Simulation summary

Task: estimate the HSE06 hybrid DFT result for a (010)-oriented surface of Cs2AgVS4 (Fddd) (slab thickness = 13.9 Å).
Answer: computed smallest direct gap 2.127 eV

Task: estimate the SCAN+rVV10 result for a (111)-oriented surface of rubidium hexaiodopalladate (Rb2PdI6) (Fm-3m) (slab thickness = 19.1 Å).
Answer: computed smallest direct gap 0.289 eV

Task: estimate the MVS result for a (100)-oriented surface of FrRb4H5 (Immm) (slab thickness = 4.2 Å) (remark: doubtful).
Answer: computed smallest direct gap 3.674 eV

Task: estimate the r2SCAN meta-GGA result for a (010)-oriented surface of CuNiSbS3 (P212121) (slab thickness = 7.4 Å) (remark: doubtful: the gap is so narrow that the bands may be crossed or inverted).
Answer: computed smallest direct gap 0.254 eV

Task: estimate the HSE06 hybrid DFT result for a (001)-oriented surface of Ga2Al3N5 (C2/m) (slab thickness = 9.2 Å).
Answer: computed smallest direct gap 3.317 eV
Experiment gives Al0.6Ga0.4N (alloy, wurtzite, P63mc) a band gap of 4.72 eV (film, 295 K, optical transmission).

Q: What does HSE06 hybrid DFT give for the (10-10) surface of NaClF2 (R-3m) (8.6 Å film)?
A: The computed smallest direct gap is 3.653 eV.

Q: What does HSE06 hybrid DFT give for Sc6AlN7 (C2/m)?
A: The computed smallest direct gap is 1.756 eV.

Q: What does DFT (PBEsol) give for a (010)-oriented surface of InGa4AlSb6 (Cm) (slab thickness = 6.5 Å)?
A: The computed smallest direct gap is 0.968 eV.